CuLiO (space group I4/mmm), +2.25% [110]/[001] shear strain
functional: PBE
hole mass (harmonic mean over directions): 3.129 m_e
energy relative to the unstrained cell: 0.439 meV/atom
shear stress: 0.523 GPa

Hf3N2O3 (space group Cmcm), +2.25% uniaxial deformation along [001]
functional: r²SCAN
hole mass (harmonic mean over directions): 0.959 m_e
uniaxial stress, positive in tension: 5.996 GPa

SnZnO2 (space group P4mm)
functional: PBE+D3(BJ)
remark: doubtful
hole mass (harmonic mean over directions): 1.014 m_e

ZnK2F2Cl2 (space group I4/mmm)
functional: PBEsol
hole mass (harmonic mean over directions): 0.868 m_e

Al4Ga4P3As5 (space group Pm), +0.8% uniaxial deformation along [010]
functional: r²SCAN
hole mass (harmonic mean over directions): 0.275 m_e

YGaN2 (space group P3m1)
functional: PBE
remark: doubtful
hole mass (harmonic mean over directions): 1.701 m_e

AlInPAs (space group Pmm2)
functional: MS2
hole mass (harmonic mean over directions): 0.231 m_e

Ruddlesden–Popper Ta2SrLi2O7 (space group I4/mmm), cell parameters taken from Li2CaTa2O7
functional: LAK
hole mass (harmonic mean over directions): 1.538 m_e

SnGeO4 (space group P-42_1m)
functional: PBE
hole mass (harmonic mean over directions): 1.513 m_e

SnHf3O8 (space group C222), cell parameters taken from Hf3TiO8
functional: r²SCAN
remark: doubtful
hole mass (harmonic mean over directions): 2.393 m_e

LiInP2O6 (space group C2)
functional: PBE+D3(BJ)
remark: doubtful
hole mass (harmonic mean over directions): 3.284 m_e

GaIn5As2P4 (space group P1), under uniaxial strain of -3% in the [010] direction, other dimensions fixed
functional: PBEsol
hole mass (harmonic mean over directions): 0.110 m_e
energy relative to the unstrained cell: 8.290 meV/atom
uniaxial stress, positive in tension: -3.497 GPa

Bi3SbSTe5 (space group P1)
functional: PBE+D3
remark: doubtful: the gap is so narrow that the bands may be inverted
hole mass (harmonic mean over directions): 0.130 m_e

AlIn2Y2N5 (space group R-3m), biaxially strained by +3% in the (0001) plane
functional: PBEsol
hole mass (harmonic mean over directions): 0.666 m_e
energy relative to the unstrained cell: 25.76 meV/atom
mean in-plane stress, positive in tension: 10.68 GPa

ZrHfGe2O8 (space group Pmm2)
functional: PBEsol
remark: doubtful
hole mass (harmonic mean over directions): 1.562 m_e

MoWTe4 (space group P-6m2)
functional: PBE
remark: doubtful
hole mass (harmonic mean over directions): 0.541 m_e

ZnCd2F6 (space group Immm)
functional: PBE
remark: doubtful
hole mass (harmonic mean over directions): 3.176 m_e

Hf2GeSiO8 (space group Cmm2), +5.4% [001]/[100] shear strain
functional: GLLB-SC
hole mass (harmonic mean over directions): 3.058 m_e

SnZnLa2O6 (space group P4/mmm)
functional: PBE
hole mass (harmonic mean over directions): 0.729 m_e

InFeO3 (space group R32)
functional: PBE
remark: doubtful
hole mass (harmonic mean over directions): 1.876 m_e

Al3Sb2As (space group P3m1)
functional: r²SCAN
hole mass (harmonic mean over directions): 0.210 m_e

Li3SbO4 (space group Pmn21)
functional: LDA
hole mass (harmonic mean over directions): 1.158 m_e

TiBi2MgS6 (space group R3)
functional: vdW-DF-cx
hole mass (harmonic mean over directions): 0.672 m_e

Al2ScInO6 (space group P2_1/c)
functional: PBEsol
hole mass (harmonic mean over directions): 1.463 m_e

CaH4ZnO4, two-dimensional (2D) nanosheet, in-plane strain: -1%, biaxial
functional: GLLB-SC
remark: doubtful
hole mass (harmonic mean over directions): 1.527 m_e

HfSnGe4Si2O16 (space group C2/m), +1.5% shear strain between [001] and [010]
functional: PBEsol
hole mass (harmonic mean over directions): 1.496 m_e
energy relative to the unstrained cell: 0.862 meV/atom
shear stress: 1.892 GPa

TaVO5 (space group Pm), at 4.5 GPa
functional: PBE
hole mass (harmonic mean over directions): 1.878 m_e

TaBiBa2O6 (space group Fm-3m)
functional: LDA
hole mass (harmonic mean over directions): 0.357 m_e

cubic LaAlO3 (space group Pm-3m)
functional: LAK
remark: doubtful
hole mass (harmonic mean over directions): 0.928 m_e

tungsten disulfide (WS2) (space group P6_3/mmc), +1.2% uniaxial deformation along [11-20]
functional: PBE+D3(BJ)
hole mass (harmonic mean over directions): 0.612 m_e
energy relative to the unstrained cell: 1.714 meV/atom
uniaxial stress, positive in tension: 2.761 GPa
experimental value: WS2 (single-layer 2H, P63/mmc): hole mass 0.45 m_e (monolayer, doped, 85 K, ARPES)

TiZrPbCaO6 (space group Pm)
functional: PBE
remark: doubtful
hole mass (harmonic mean over directions): 2.445 m_e

Pb6SSe5 (space group C2/m)
functional: PBE
remark: doubtful
hole mass (harmonic mean over directions): 0.133 m_e